cubic germanium(II) telluride (space group Fm-3m, no. 225)
functional: B3PW91
remark: doubtful: the step to a band edge, which was taken from another method's bands, may not hold here
computed smallest direct gap: 0.732 eV

trigonal lanthanum scandium oxide (LaScO₃) (space group P-3m1, no. 164)
functional: PBEsol
computed smallest direct gap: 2.974 eV
expt.: LaScO3 (Pnma): band gap 6.0 eV (onset of optical conductivity)

CsKY2Cd2N4 (space group I-42m), -0.8% biaxial strain in the (001) plane
functional: WC
computed smallest direct gap: 1.200 eV

orthorhombic AlB₇N₈ (space group Imm2, no. 44), pressurized to 8 GPa
functional: LDA
computed smallest direct gap: 2.733 eV

SiGeN2O (space group P21)
functional: rSCAN
computed smallest direct gap: 4.423 eV

rhombohedral AlBAs₂ (space group R3m, no. 160)
functional: GW (G0W0 from PBE)
computed smallest direct gap: 1.312 eV

monoclinic Pb₂WO₅ (space group C2/m, no. 12)
functional: r2SCAN
computed smallest direct gap: 3.545 eV
expt.: Pb2WO5 (C2/c): band gap 3.4 eV (powder, UV/Vis reflectance edge)

Cd4S2SeTe (space group Cm), -1% biaxial strain in the (001) plane
functional: HSE06@PBE
computed smallest direct gap: 1.145 eV